Calculated properties

formula  space group  system  method  result  lab value
MoTe2  Pa-3  -  rev-vdW-DF2  volumetric mass density 7.670 g cm⁻³; nearest-neighbor distance averaged over all atoms 2.776 Å; a-axis lattice constant 6.725 Å; shortest Mo–X distance (X any atom) 2.776 Å  MoTe2 (hexagonal, P63/mmc): density 7.7 g/cm³ (298 K)
TiGe  R-3m  -  rev-vdW-DF2  volumetric mass density 5.367 g cm⁻³; nearest-neighbor distance averaged over all atoms 2.596 Å; a-axis lattice constant 3.003 Å; unit-cell parameter c 28.64 Å; average Ti-site bond length (first coordination sphere) 2.596 Å  TiGe (orthorhombic, Pmm2): density 5.86 g/cm³
Ba4PbSn5O15  P4/mmm  -  GGA-PBE  volumetric mass density 7.329 g cm⁻³; nearest-neighbor distance averaged over all atoms 2.249 Å; a-axis lattice constant 4.162 Å; unit-cell parameter c 20.80 Å; average distance from the Sn site to its 6 nearest neighbors 2.081 Å  -
L12 Ag3Mg  Pm-3m  -  GGA-PBE  volumetric mass density 8.018 g cm⁻³; nearest-neighbor distance averaged over all atoms 2.942 Å; a-axis lattice constant 4.161 Å; average distance from the Mg site to its 12 nearest neighbors 2.942 Å  a = 4.109 Å (diffraction)
Mn2SiTeO7  Cm  -  GGA-PBEsol  volumetric mass density 4.814 g cm⁻³; nearest-neighbor distance averaged over all atoms 1.813 Å; a-axis lattice constant 6.319 Å; unit cell dimension b 8.148 Å; unit-cell parameter c 5.070 Å; angle between the a and c axes of the conventional cell 93.75 °  -
CrW  Cmmm  -  GGA-PBE  volumetric mass density 13.90 g cm⁻³; nearest-neighbor distance averaged over all atoms 2.605 Å; a-axis lattice constant 3.060 Å; unit cell dimension b 4.368 Å; unit-cell parameter c 4.215 Å; average distance from the Cr site to its 8 nearest neighbors 2.636 Å  -
YBa2NbO6  P4/mmm  -  GGA-PBEsol  volumetric mass density 6.085 g cm⁻³; nearest-neighbor distance averaged over all atoms 2.211 Å; a-axis lattice constant 4.229 Å; unit-cell parameter c 8.430 Å; average distance from the Y site to its 6 nearest neighbors 2.177 Å  YBa2NbO6 (Fm-3m): density 6.11 g/cm³
ordered WS1.5Se0.5  P-6m2  P-6m2 ordered phase, 15% dissimilar pairs  PBE+D3(BJ)  volumetric mass density 8.350 g cm⁻³; nearest-neighbor distance averaged over all atoms 2.440 Å; a-axis lattice constant 3.183 Å; unit-cell parameter c 24.60 Å  -